CsYCdSe3 in No. 63; DFT-r2SCAN; unit-cell parameter a: 4.279 Å; b-axis length: 16.152 Å [observed: a = 4.239, b = 15.819, c = 11.064 Å (153 K, diffraction, on the paper's own axes)]
Mn3Sn in No. 194; vdW-DF2 (remark: in its own antiferromagnetic order); net magnetization: 0.00 Bohr magnetons per atom